Computed values

* orthorhombic Ca₃RhCu (Pmmn), (001) facet, 6.5 Å slab: r2SCAN+SOC (remark: doubtful) density of electronic states g(E) within roughly 0.2 eV on either side of the Fermi level 0.294 states/eV per atom
* monoclinic Ag₄Cu (C2/c), (001) facet, 4.6 Å slab: PET-OMat-S (machine-learned potential) γ_surf 0.75 J/m²
* tetragonal Ag₂HgGeSe₄ (I4̄2m), (100) facet, 11.8 Å slab: hybrid DFT (HSE06) computed band gap 1.48 eV
* IrPtGe₄, (110)-oriented film, approximately 8 Å thick: HSEsol WF 4.96 eV
* Au3InGaSb, (100) film, about 8 Å thick (on the ordered crystal's own axes), with Al for the outermost In: SG4 WF 4.22 eV
* tetragonal SrRh₂Ga₂ (I4/mmm), V_Sr× defect, 25-site supercell: r2SCAN+SOC density of electronic states g(E) within roughly 0.4 eV on either side of the Fermi level 0.272 states/eV per atom
* monoclinic Ag₂Al (Cm), (010) facet, 4.4 Å slab: HISS density of electronic states g(E) within roughly 0.2 eV on either side of the Fermi level 0.335 states/eV per atom
* spinel Mg₂VO₄: DFT-LDA density of electronic states g(E) within roughly 0.4 eV on either side of the Fermi level 0.363 states/eV per atom, spin polarization P close to the Fermi level 99.56 %, max. atomic spin moment m_s 1.038 μB
* monoclinic LaAuO₃ (P2₁/m): DFT (r2SCAN) lattice constant a 3.971 Å, cell length b 6.595 Å, lattice parameter c 6.221 Å
* monoclinic Zn₆S₂Se₃Te (Cm), Sb_Se defect (site 2 of 3), 1 in every 9 substituted: DFT-LDA (remark: doubtful: it includes the strain energy of another functional's geometry) ΔE_sub 2.43 eV
* trigonal CdGa₂HfO₆ (P3̄m1), (101̄0) facet, 5.9 Å slab: hybrid DFT (HSE06) ⟨d_NN⟩ 1.930 Å, slab thickness d between the centres of the outermost atoms 5.100 Å, minimum distance between any two atoms 1.751 Å
* wurtzite ZnTe (P63mc), Ni substituting for Zn, 1 in 18: hybrid DFT (HSE06) (remark: doubtful: the run may have ended in a false, metastable or unconverged electronic or spin state) computed largest E_g near the Fermi energy 1.776 eV, computed HOMO-LUMO gap 0.000 eV, max. atomic spin moment m_s 1.222 μB [observed: ZnTe (P63mc): band gap = 2.3 eV (nanostructure, micro-photoluminescence of single nanowires at room temperature)]
* tetragonal YCuBC (P4/nmm), Co_Cu defect, 1 in every 8 substituted: DFT (r2SCAN) lattice constant a 3.576 Å, lattice parameter c 7.837 Å, average distance from the dopant site to its 4 nearest neighbors 2.063 Å, volumetric strain based on volume per atom -0.537 %
* Ca3Ga4Al2 (C2/m), neutral Ca vacancy (12-fold site), 27-atom cell, from the pure elements: DFT (PBEsol) defect formation enthalpy ΔH_f 2.77 eV
* tetragonal Pd₆CuGa (P4/mmm), Ga_Cu× defect, 32-site supercell: DFT (r2SCAN) density of electronic states g(E) within roughly 0.4 eV on either side of the Fermi level 0.831 states/eV per atom
* orthorhombic Co₂PtNi₄ (Imm2): DFT (r2SCAN) density of electronic states g(E) within roughly 0.2 eV on either side of the Fermi level 0.959 states/eV per atom, spin polarization P close to the Fermi level -67.99 %, max. atomic spin moment m_s 2.006 μB